Calculated properties

## cuprous chromite (CuCrO2) in R-3m
SCAN results
remark: without LO-TO splitting
highest zone-center phonon: 707 cm-1
expt.: highest zone-centre phonon = 703 cm⁻¹ (3-layer polytype, powder, Raman)

## γ-Ge3N4 in Fd-3m
B3LYP results
elastic constant C33: 378 GPa
elastic constant C44: 237 GPa
elastic constant C66: 237 GPa

## half-Heusler ZrNiSn in F-43m
OFR2 results
bulk modulus: 129 GPa

## rock-salt rubidium fluoride
revPBE+D3 results
remark: of the electrons alone, at long wavelengths
refractive index: 1.43
birefringence: 0.000
expt.: refractive index = 1.396 (at 589 nm, 298 K)

## marcasite-type ruthenium diphosphide in Pnnm, single point on the r2SCAN geometry
CAM-B3LYP results
calculated least direct gap: 4.43 eV

## ZrGeTe4 in Cmc21
PBE results
calculated band gap: 0.4 eV
expt.: band gap = 0.5 eV (photoresponse onset)

## K2EuSiSe5 in P21/c
revPBE+D3 results
formation energy: -1.1 eV/atom

## PbVO3Cl in Pnma, geometry from r2SCAN plus rVV10 nonlocal correlation
r2SCAN+rVV10 with independent particles and HSE06's gap, where absorption reaches 1 per μm results
remark: by direct transitions alone, 0.16 eV above the indirect gap
calculated optical gap: 3.34 eV
expt.: band gap = 2.25 eV (powder, diffuse reflectance)

## neodymium aluminate (NdAlO3) in R-3c
HSE06+D3 results
volume: 10 Å³/atom
expt.: volume = 10.69 Å³/atom (diffraction)

## gallium(III) arsenide (GaAs)
optB88-vdW results
elastic constant C33: 98.6 GPa
elastic constant C44: 51.2 GPa
elastic constant C66: 51.2 GPa
expt.: C44 = 59.5 GPa (298 K)

## strontianite (strontium carbonate) in Pnma
SCAN, Reuss's bound, as under hydrostatic pressure results
bulk modulus: 61 GPa
expt.: bulk modulus = 59 GPa (strontianite (aragonite type), single crystal, 298 K, adiabatic, from single-crystal stiffnesses, Brillouin spectroscopy)

## LuCo3B2 in P6/mmm
rVV10 results
magnetic moment: 0.0 μB/atom

## KTP-type potassium titanyl arsenate
BLYP results
lattice constant a: 13.461 Å
lattice constant b: 6.730 Å
lattice constant c: 11.026 Å
expt.: a = 13.138, b = 6.582, c = 10.787 Å (diffraction, on the paper's own axes)

## Na2Ga2GeS6 in Fdd2
LDA results
lattice constant a: 12.454 Å
lattice constant b: 22.133 Å
lattice constant c: 7.079 Å
expt.: a = 12.405, b = 22.73, c = 7.274 Å (293 K, diffraction, on the paper's own axes)

## wurtzite cadmium selenide in P63mc
PBE0 results
remark: without LO-TO splitting
highest zone-center phonon: 184 cm-1

## Si2ON2 in Cmc21
r2SCAN+D3 results
isotropic shear modulus: 101 GPa
isotropic Young's modulus: 240 GPa
isotropic Poisson's ratio: 0.184
elastic constant C11: 312 GPa
elastic constant C12: 67.6 GPa
elastic constant C13: 45.1 GPa
expt.: shear modulus = 100 GPa (ceramic, 99.6% dense), Young's modulus = 216.5 GPa (polycrystal, 100% dense, ultrasonic pulse-echo overlap and resonance), Poisson's ratio = 0.2 (ceramic, hot pressed with 5 wt% MgO, 99% dense)

## cubic niobium stannide
rev-vdW-DF2 results
isotropic shear modulus: 32.9 GPa
isotropic Young's modulus: 92.7 GPa
isotropic Poisson's ratio: 0.410
elastic constant C11: 228 GPa
elastic constant C12: 143 GPa
elastic constant C13: 143 GPa
expt.: Young's modulus = 130 GPa (A15, polycrystal, 300 K, reacted layer, about 1-2 at.% Cu, slightly Sn-poor, vibrating reed), C11 = 253.8 GPa (single crystal, 300 K, ultrasonic velocity), C12 = 112.4 GPa (A15, single crystal)

## chalcopyrite CdGeAs2 in I-42d, on the r2SCAN+rVV10 structure
HSE06 with spin-orbit coupling results
calculated least direct gap: 0.46 eV
expt.: band gap = 0.57 eV

## cubic GaMo4S8
vdW-DF2 results
volume: 20 Å³/atom
expt.: volume = 17.77 Å³/atom (diffraction)

## rock-salt barium sulphide
optB86b-vdW results
calculated band gap: 2.1 eV
expt.: band gap = 3.81 eV (NaCl structure, 2 K, indirect, X-Gamma)

## BaIn2O4 in P21/c
BEEF-vdW results
lattice constant a: 10.588 Å
lattice constant b: 5.941 Å
lattice constant c: 14.712 Å
cell angle β: 110.02 degrees

## BaSn2S5 in Pccn
vdW-DF3-opt2 results
lattice constant a: 6.701 Å
lattice constant b: 10.696 Å
lattice constant c: 11.234 Å
expt.: a = 6.674, b = 10.607, c = 11.394 Å (293 K, diffraction, on the paper's own axes)

## gamma-Ni31Si12
PBE results
formation energy: -0.5 eV/atom
expt.: formation enthalpy = -1850 kJ/mol

## V2CAs MAX phase
MS2 results
formation energy: -0.6 eV/atom

## Na3Li(SO4)2·6H2O in R3c
r²SCAN results
isotropic shear modulus: 16.5 GPa
isotropic Young's modulus: 42.7 GPa
isotropic Poisson's ratio: 0.293
elastic constant C11: 58.9 GPa
elastic constant C12: 23.6 GPa
elastic constant C13: 21.3 GPa

## TbPO4 in I41/amd
PBEsol results
volume: 12 Å³/atom
expt.: volume = 12.18 Å³/atom (diffraction)

## Li3NiCoMnO6 in C2
rVV10 results
spin moment of Ni: 1.45 μB
spin moment of Mn: 2.40 μB

## calcia (CaO)
optB86b-vdW results
isotropic shear modulus: 80.3 GPa
isotropic Young's modulus: 195 GPa
isotropic Poisson's ratio: 0.214
elastic constant C11: 229 GPa
elastic constant C12: 56.1 GPa
elastic constant C13: 56.1 GPa
expt.: shear modulus = 81.2 GPa (cubic), Young's modulus = 181 GPa (polycrystal, 273 K), Poisson's ratio = 0.21 (polycrystal, 298 K), C11 = 223 GPa (NaCl type, single crystal, 298 K, adiabatic), C12 = 62 GPa (200 K)

## Gd(NO3)(OH)2 in P21, geometry from r2SCAN plus rVV10 nonlocal correlation
HSE06 results
calculated band gap: 5.6 eV

## vanadyl molybdate (VMoO5) in P4/n
rev-vdW-DF2 results
volume: 14 Å³/atom
expt.: volume = 13.30 Å³/atom (diffraction)

## Pb5S2I6 in C2/m
OFR2 results
volume: 35 Å³/atom
expt.: volume = 35.26 Å³/atom (diffraction)

## PrPt in Pnma
rev-vdW-DF2 results
lattice constant a: 7.356 Å
lattice constant b: 4.613 Å
lattice constant c: 5.733 Å